Compound, Symmetry, System, Functional, Remark, Result, expt.
Mg4ZnCd3In4, P-43m, -, hybrid DFT (HSE06), -, bulk modulus 41 GPa, -
rutile germanium dioxide, -, -2.25% biaxial strain in the (110) plane, DFT (LDA), -, volume 8.8 Å³/atom, unstrained GeO2 (P42/mnm): volume = 9.22 Å³/atom (diffraction)
Lu3ScIn4, I4/mmm, -, r²SCAN+SOC, -, formation energy -0.51 eV/atom, -
Mg3ZnO4, Pm-3m, -3% uniaxial strain along [111], GW (G0W0 from r²SCAN), -, calculated smallest direct gap 5.981 eV, -
Pt3Ni2, C2/m, -, PET-OMat-S (machine-learned potential), -, volume 13.8 Å³/atom, -
tetragonal perovskite SnTiO3, P4mm, -, DFT-PBEsol, -, mean electronic relative permittivity 7.000; long-wavelength refractive index (mean over directions) 2.646, -
AlBAsSb, Pmm2, +3% uniaxial strain along [001], BEEF-vdW, -, calculated band gap 0.00 eV, -
Y4S4TeSe, C2/m, -, hybrid DFT (HSE06), -, mean distance from Se to its 4 nearest neighbours 2.927 Å; mean distance from Te to its 4 nearest neighbours 3.012 Å, -
RuPt2CuAl2, P-4m2, -, PET-MAD-S 1.6 (machine-learned potential), -, lowest optical phonon at the zone centre (negative if imaginary) 75.39 cm⁻¹, -
BeCuGaS3, Cm, -, DFT-PBEsol, -, mean electron effective mass 0.23 m_e, -
HfScCu, P4/mmm, -, hybrid DFT (HSE06), without LO-TO splitting, highest zone-center phonon frequency 187 cm-1, -
CsKAs2O4, C2, -, DFT (r2SCAN), -, volume 20.3 Å³/atom, -
MoAu8, I4/mmm, -, EAM (force field), -, shear modulus (Hill average) 27.20 GPa; Young's modulus (Hill average) 77.22 GPa; elastic constant C11 212.6 GPa; elastic constant C12 120.7 GPa; elastic constant C13 149.3 GPa; elastic constant C33 178.1 GPa, -
Mg2Bi2O7, C2/m, on the lattice of Mg2V2O7, hybrid DFT (HSE06), -, calculated smallest direct gap 2.250 eV, -
Cd2PbO4, C2/m, -, WC, -, mean electron effective mass 0.81 m_e, Cd2PbO4 (amorphous): electron mass = 0.3 m_e
tungsten dioxide (WO2), Fm-3m, at 10 GPa, MS2, -, density of states within about 0.2 eV of the Fermi level 1.436 states/eV per atom; mean Fermi velocity 2.059 10⁵ m/s, -
SiSeH2, Cm, -, rVV10, without LO-TO splitting, highest zone-center phonon frequency 4250 cm-1, -
CaZnSi2N4, I-4, -, DFT (r2SCAN), -, formation energy -1.12 eV/atom, -
SrIr3Ga2, P6/mmm, -, PET-OMAD-S (machine-learned potential), -, lowest optical phonon at the zone centre (negative if imaginary) 33.06 cm⁻¹, -
cobalt digermanide (CoGe2), Cmce, +5.4% shear strain between [001] and [100], PBEsol+DMFT, -, calculated band gap 0.00 eV, "unstrained CoGe2 (phase not stated): band gap = 0 eV (metallic, no gap)"
Ca4BiS2Br, I4/mmm, -, rVV10, -, formation energy -1.78 eV/atom, -
TiNbAl6, P4/mmm, -, SevenNet-0 (machine-learned potential), -, formation energy -0.41 eV/atom, -
Ba2AgCuAl6, R-3m, -, PET-OMat-S (machine-learned potential), -, shear modulus (Hill average) 14.27 GPa; Young's modulus (Hill average) 39.18 GPa; elastic constant C11 74.57 GPa; elastic constant C12 50.02 GPa; elastic constant C13 28.43 GPa; elastic constant C33 97.80 GPa, -
ZrPb, Cmcm, -, DFT (LDA), doubtful, mean Fermi velocity 3.307 10⁵ m/s, -
Al6AsP3Sb2, P1, -, DFT-PBEsol, -, hole mass (harmonic mean over directions) 0.396 m_e; shear modulus (Hill average) 38.01 GPa; Young's modulus (Hill average) 96.84 GPa; Poisson's ratio (Hill average) 0.274; Vickers hardness (empirical estimate) 5.740 GPa, -
MgZn3O4, P-43m, -, DFT (r2SCAN), -, volume 11.8 Å³/atom, -
Nb5Si, Cmmm, -, hybrid DFT (HSE06), -, volume 17.0 Å³/atom, -
K2LiScI2Br4, I4/m, "+1.5% biaxial strain in the (110) plane, other dimensions held", DFT (r2SCAN), -, "energy relative to the unstrained cell 1.895 meV/atom; mean in-plane stress, positive in tension 0.600 GPa", -
Cs2GaF5, P4/mmm, -, DFT-PBEsol, -, mean electron effective mass 0.55 m_e, -
InGa5B2P8, R3m, -, MS-PBEl, -, calculated smallest direct gap 0.434 eV, -
Ag2HfBr5Cl, Cm, -, PET-OMAD-S+D3(BJ) (machine-learned potential), -, shear modulus (Hill average) 8.02 GPa; Young's modulus (Hill average) 21.67 GPa; highest zone-centre vibration of the computed cell 282.0 cm⁻¹; energy of mixing from Ag2HfCl6 and Ag2HfBr6 in the P-31m structure -0.957 meV/atom; Poisson's ratio (Hill average) 0.350, -
zinc telluride (ZnTe), -, -, DFT (r2SCAN), -, volume 28.5 Å³/atom, volume = 28.22 Å³/atom (diffraction)